Calculated properties

Formula  Symmetry  Case  Theory  Remark  Result  measured
Cu2GaAlSe4  C2  -  DFT-PBEsol  -  energy relative to the I-42m order -10.32 meV/atom  -
TaFeGa5  P4/mmm  -1.5% biaxial strain in the (001) plane  DFT (LDA)  -  energy relative to the unstrained cell 3.917 meV/atom; mean in-plane stress, positive in tension -3.153 GPa  -
ScTaZn4  P63mc  -  DFT-PBEsol  -  elastic constant C33 216.1 GPa; elastic constant C44 64.76 GPa; Poisson's ratio (Hill average) 0.273; longitudinal speed of sound in a polycrystal 4.909 km/s; transverse speed of sound in a polycrystal 2.742 km/s; elastic Debye temperature 367.1 K  -
CuAlBr4  I-4  -  AM05  -  bulk modulus 8 GPa  -
Ta7Ni  I4/mmm  -  MACE-MPA-0 (machine-learned potential)  -  bulk modulus 208 GPa  -
KLaTi₂O₆  No. 12  -  DFT-r2SCAN  doubtful  mean electron mass 1.70 m_e  -
Mg₆GeO₈  No. 225  -  MACE-MPA-0 (machine-learned potential)  -  longitudinal speed of sound in a polycrystal 8.284 km/s; transverse speed of sound in a polycrystal 5.020 km/s; elastic Debye temperature 761.7 K  -
Tl₂SiS₃  No. 12  -  BLYP  doubtful: it includes the strain energy of another functional's geometry  energy of formation -0.62 eV/atom  -
MnFeCo₂Ni₄  No. 25  -4.5% biaxial strain in the (001) plane, other dimensions held  DFT (LDA)  -  net moment 1.20 μB/atom  -
Nb6GeSb  Pm-3  -  DFT-r2SCAN  -  energy of formation -0.34 eV/atom  -
CuAu-ordered Ga2PAs  P-4m2  +2% biaxial strain in the (001) plane, other dimensions held  WC  -  energy relative to the unstrained cell 9.267 meV/atom; mean in-plane stress, positive in tension 3.261 GPa  -
Ti₄FeCu₃  No. 123  -  DFT-r2SCAN  doubtful  transverse speed of sound in a polycrystal 2.590 km/s; elastic Debye temperature 359.2 K  -
TaMnPd₆  No. 123  -  DFT-PBEsol  -  density of states within about 0.2 eV of the Fermi level 0.324 states/eV per atom; spin polarisation near the Fermi level 28.81 %; shear modulus (Hill average) 92.58 GPa; Young's modulus (Hill average) 241.1 GPa; elastic constant C11 288.1 GPa; elastic constant C12 168.2 GPa  -
KV₂S₂O  No. 123  -0.8% biaxial strain in the (001) plane  DFT-PBEsol  -  density of states within about 0.4 eV of the Fermi level 0.330 states/eV per atom; largest spin moment on one atom 1.276 μB; energy relative to the unstrained cell 1.946 meV/atom; mean in-plane stress, positive in tension -2.305 GPa  -
MgHg4STe4  I-4m2  -  BLYP  doubtful: it includes the strain energy of another functional's geometry  energy of formation -0.17 eV/atom  -
Re₃P  No. 82  -  SevenNet-l3i5 (machine-learned potential)  -  elastic constant C44 13.58 GPa; Poisson's ratio (Hill average) 0.446; longitudinal speed of sound in a polycrystal 4.170 km/s; transverse speed of sound in a polycrystal 1.300 km/s; elastic Debye temperature 182.5 K  -
Pb₃CdS₄  No. 74  -  DFT-HSE06  doubtful: it includes the strain energy of another functional's geometry  energy of formation -0.55 eV/atom  -
monoclinic barium bismuthate  No. 12  -1.5% uniaxial strain along [001]  WC  -  calculated band gap 0.00 eV  -
VCrB₂  No. 38  +0.75% biaxial strain in the (001) plane  revTPSS  -  calculated band gap 0.00 eV  -
InSbTe2  C2/m  at 4 GPa  DFT-HSE06  -  calculated band gap 0.00 eV  -
Mn₂SbBi  No. 166  -  PBEsol+SOC  -  net moment 1.97 μB/atom  -
CuNbO₃  No. 14  +1.6% biaxial strain in the (100) plane  PBE0  -  calculated smallest direct gap 2.613 eV; median energy of the optical transitions 7.115 eV  unstrained CuNbO3 (C2/m): smallest direct gap 2.09 eV (powder, diffuse reflectance)
Mg4Mn3S6Se  R3m  -  SevenNet-0 (machine-learned potential)  -  energy of formation -1.01 eV/atom  -
copper(III) fluoride (CuF₃)  No. 12  +4.5% shear strain between [010] and [001]  rSCAN  -  largest spin moment on one atom 1.171 μB  -
MoIrRh3Ni3  P-4m2  -  DFT-r2SCAN  -  lowest optical phonon at the zone centre (negative if imaginary) 108.3 cm⁻¹  -
NaLi2MoO4  P-42c  -  DFT-HSE06  -  net moment 0.12 μB/atom  -
InAl₄PSb₄  No. 160  on the lattice of GaAl4PSb4  LAK  -  calculated smallest direct gap 0.267 eV  -
Fe5Ni7  C2/m  -  MEAM (force field)  -  shear modulus (Hill average) 72.72 GPa; Young's modulus (Hill average) 191.7 GPa; Poisson's ratio (Hill average) 0.318; longitudinal speed of sound in a polycrystal 5.708 km/s; transverse speed of sound in a polycrystal 2.950 km/s; elastic Debye temperature 436.6 K  -
MnBi₂S₄  No. 12  spins alternating (001) planes  TASK  -  largest spin moment on one atom 4.549 μB  -
InBiNb₂O₈  No. 82  -  DFT-HSE06  -  volume 12.4 Å³/atom  -
C₄N₅S₃  No. 2  +2% uniaxial strain along [010], other dimensions held  DFT (LDA)  -  density of states within about 0.4 eV of the Fermi level 0.188 states/eV per atom  -
InAl3P4  Amm2  -1% biaxial strain in the (100) plane  r2SCAN0  -  calculated band gap 3.01 eV  -